First-principles data

[PBE] Ge2CTe6 (C222): mean atomic volume = 41.6 Å³ per atom
[PBEsol] Cd2 Mo1 O7 Si1 (Cm), -1% uniaxial strain parallel to [010]: mean atomic volume = 13.7 Å³ per atom
[PBE0@PBE] Ge1 Si6 Sn1 (Cm), (010) biaxial strain, ε_∥ = +1.6%, ε_⊥ = 0: calculated E_g (direct) = 1.783 eV
[EAM (force field)] CoNiAl2 (R3m) (remark: doubtful: it relaxed to a cell whose proportions differ from the given one's by over 8%): mean atomic volume = 13.7 Å³ per atom
[r2SCAN] TiO2 (titanium oxide) (P42/mnm), in the unit cell of GeO2: calculated E_g (direct) = 2.403 eV [measured: unstrained TiO2 (rutile, P42/mnm): smallest direct gap = 3.2 eV]
[PBE] TaNbV2N4 (tantalum niobium vanadium nitride) (Pm): mean atomic volume = 9.9 Å³ per atom
[PBE0@PBE] Mo1 S3 Se3 W2, isolated sheet, +3% in-plane biaxial strain: calculated band gap = 2.29 eV
[LDA] AuVO2 (gold vanadium oxide) (R-3m), +2.25% uniaxial strain parallel to [0001]: total magnetic moment per atom = 0.24 μB/atom
[PET-OMat-S (machine-learned potential)] FeCr3C4 (Pmmm) (remark: without LO-TO splitting): highest-frequency Γ mode without LO–TO splitting = 688 cm⁻¹
[PBE] Na2TaNbO6 (sodium tantalum niobium oxide) (R3): bulk modulus = 112 GPa
[PW91] PbFeO2 (P4/mmm): N(E_F) = 1.222 states/eV per atom, average Fermi velocity = 1.464 10⁵ m/s, spin polarization around the Fermi energy = -88.65 %, maximum local spin moment = 3.440 μ_B
[LDA] BaSrZrTiO6 (Pmm2) (remark: doubtful): reciprocal of the direction-averaged inverse hole effective mass = 1.230 m₀
[PBE] O5 Sb1 Ta1 (Pm), +3.6% uniaxial strain parallel to [010]: cell parameter a = 3.885 angstrom, lattice parameter b = 4.002 angstrom, lattice parameter c = 6.851 angstrom, density = 6.222 g/cm^3, mean NN distance = 1.964 angstrom, distance from antimony to the closest atom in its first coordination shell = 1.959 angstrom
[PBE] CuGaW2O8 (copper gallium tungsten oxide) (P2), (001) biaxial strain, ε = -4.5%: calculated E_g (direct) = 0.570 eV
[PBE] In2 S1 Te2, isolated sheet: frequency of the lowest Γ-point optical mode (negative values denote imaginary frequencies) = -32.97 cm⁻¹
[SCAN] As1 Bi3 Ca2 Mg4 (Cm), uniaxially strained by +2.4% along [001], zero transverse strain: reciprocal of the direction-averaged inverse hole effective mass = 0.114 m₀
[LDA] cubic LaAlO3 (Pm-3m), (001) biaxial strain, ε = -0.8%: mean atomic volume = 10.4 Å³ per atom [measured: unstrained LaAlO3 (Pm-3m): volume = 11.11 Å³/atom (diffraction)]
[PBE] intermetallic ScOs2 (P63/mmc), +1.5% uniaxial strain parallel to [1-100]: density of electronic states g(E) within roughly 0.4 eV on either side of the Fermi level = 0.934 states/eV per atom
[mBJ] anatase-type SnO2 (I41/amd), uniaxially strained by -3% along [110], zero transverse strain: calculated E_g (direct) = 4.119 eV [measured: unstrained SnO2 (tetragonal, P42/mnm): band gap = 3.6 eV]
[PET-OMat-S (machine-learned potential)] ZrTiGe2 (zirconium titanium germanide) (Pmma): frequency of the lowest Γ-point optical mode (negative values denote imaginary frequencies) = 24.21 cm⁻¹
[revPBE] intermetallic AgCd (P-6m2): mean atomic volume = 20.1 Å³ per atom [measured: AgCd (Pm-3m): volume = 18.46 Å³/atom (diffraction)]
[PET-MAD-S 1.6+D3(BJ) (machine-learned potential)] 1T-HfS2 (P-3m1), (0001) biaxial strain, ε = -2%: frequency of the lowest Γ-point optical mode (negative values denote imaginary frequencies) = 171.1 cm⁻¹
[PBEsol] BaPbZr2O6 (barium lead zirconium oxide) (Pmm2), pressurized to 2.5 GPa: calculated E_g (direct) = 3.509 eV
[PBEsol] Hf2ZrMoO8 (Pmm2) (remark: doubtful: it includes the strain energy of another functional's geometry): enthalpy of formation = -3.11 eV/atom